Computed values

crystal & symmetry & case & method & remark & result & observed \\
\hline
CdSnO₃ & P2₁/m, monoclinic & - & SCAN & - & calculated smallest valence-to-conduction band gap at the same k-point 1.310 eV & CdSnO3 (Pnma): band gap = 3.0 eV (powder) \\
ordered In₀.₁₂₅Ga₀.₆₂₅Al₀.₂₅N & P3m1, trigonal & neutral Al self-interstitial, relative to the pure elements, supercell of 48 atoms & HSE06 hybrid DFT & doubtful: it includes the strain energy of another functional's geometry & formation enthalpy 5.72 eV & - \\